Calculated properties

Task: estimate the r2SCAN+D3(BJ) result for a chlorine-on-sulfur substitution (site 2 of 7) in Sn3TiS7Te (P3m1) (1 in 21).
Answer: unit-cell edge length a 3.658 Å, unit-cell edge length c 24.15 Å, mean distance between the dopant and its 3 nearest neighbours 2.734 Å and atomic volume change ΔΩ/Ω_0 0.631 %

Task: estimate the GGA-PBEsol result for an arsenic-on-sulfur substitution in AcCsS2 (R-3m) (1 in 14).
Answer: substitutional energy 3.32 eV

Q: What does vdW-DF3-opt2 give for GaPd6Ba2As (R-3m) (remark: doubtful: it includes the strain energy of another functional's geometry)?
A: The formation energy from the elements is -0.63 eV/atom.

Q: What does HSE06 give for a freestanding sheet of ordered MoSe1.6Te0.4 (Cm) (2 layers)?
A: The ionisation energy is 5.37 eV.

Task: estimate the r²SCAN result for AgAu8 (I4/mmm).
Answer: average DOS within approximately ±0.2 eV of the Fermi level 0.275 states/eV per atom

Q: What does r²SCAN give for NiPt3Co2 (P-3m1)?
A: The formation energy from the elements is -0.10 eV/atom.

Task: estimate the MGGAC result for the (110) surface of InBN2 (I-42d) (7.9 Å film).
Answer: E_vac − E_CBM 3.88 eV

Q: What does SG4 give for Au2RhSc (I-4m2)?
A: The average DOS within approximately ±0.2 eV of the Fermi level is 0.442 states/eV per atom and the Fermi-surface average of v_F is 4.725 10⁵ m/s.

Q: What does SG4 give for a neutral indium vacancy in ordered In0.25Ga0.75As0.25Sb0.75 (Pmm2) (32-atom cell, from the pure elements)?
A: The defect formation energy is 1.77 eV.

Q: What does HSE06 give for the (110) surface of AcSCl (F-43m) (12.3 Å film)?
A: The computed band gap is 4.16 eV.

Q: What does r²SCAN give for the neutral fluorine interstitial in Al3GaIn2Sb6 (P-4m2) (24-atom cell)?
A: The maximum displacement of a host atom from its unrelaxed position is 0.736 Å.

Task: estimate the HSE06+D3 result for a freestanding sheet of CaOBr (C2/m) (3 layers) (remark: doubtful).
Answer: electron effective mass m* 0.84 m₀

Task: estimate the r²SCAN result for Ni5Cr (P-62m).
Answer: unit-cell edge length a 4.306 Å and unit-cell edge length c 4.073 Å

Q: What does r²SCAN give for a neutral copper vacancy (site 2 of 2) in Cu3La2Ge (Fmmm) (36-atom cell)?
A: The average DOS within approximately ±0.4 eV of the Fermi level is 0.630 states/eV per atom.

Task: estimate the HSE06 result for the (10-10) surface of Ca2Mg3Ir (P63/mmc) (5.1 Å film).
Answer: computed band gap 0.00 eV

Task: estimate the BEEF-vdW result for a tin-on-gallium substitution in Ga2Mo2C (P6_3/mmc) (1 in 16) (remark: doubtful: it includes the strain energy of another functional's geometry).
Answer: substitutional energy 0.33 eV

Q: What does r²SCAN give for the (10-10) surface of Hf3Ir2RhAl3 (P-62m) (6.2 Å film)?
A: The mean NN distance is 2.569 Å, the height difference between the highest and lowest nuclei in the film is 4.619 Å and the shortest interatomic distance is 2.467 Å.

Task: estimate the r²SCAN result for MgCa5 (P4/mmm).
Answer: cell volume per atom 39.3 Å3/atom

Q: What does r²SCAN give for La substituting for Ba in Ba2Pt3ZnSi4 (C222) (1 in 6)?
A: The substitutional energy is -1.57 eV.

Q: What does r²SCAN give for the (101) surface of WPtAu (P4/nmm) (8.1 Å film)?
A: The mean NN distance is 2.673 Å, the height difference between the highest and lowest nuclei in the film is 6.630 Å and the shortest interatomic distance is 2.564 Å.

Task: estimate the PET-OMat-S (machine-learned potential) result for KCrS2 (potassium chromium disulfide) (P-3m1).
Answer: cell volume per atom 20.9 Å3/atom
Experimentally, KCrS2 (R-3m) has a volume of 19.99 Å³/atom (diffraction).

Task: estimate the r²SCAN result for the (010) face of SnAg2Se3 (Imm2) (18.9 Å film).
Answer: workfunction 5.13 eV

Q: What does r2SCAN+SOC give for a vanadium-on-tungsten substitution in WTaGeSi3 (P4mm) (1 in 4)?
A: The substitutional energy is -0.43 eV.

Task: estimate the HSE06 result for a nickel-on-palladium substitution (site 1 of 7) in Au3Pd13 (Amm2) (1 in 26) (remark: doubtful).
Answer: spin polarisation in the vicinity of the Fermi level -65.52 % and total spin moment m_s of the cell 10.52 Bohr magnetons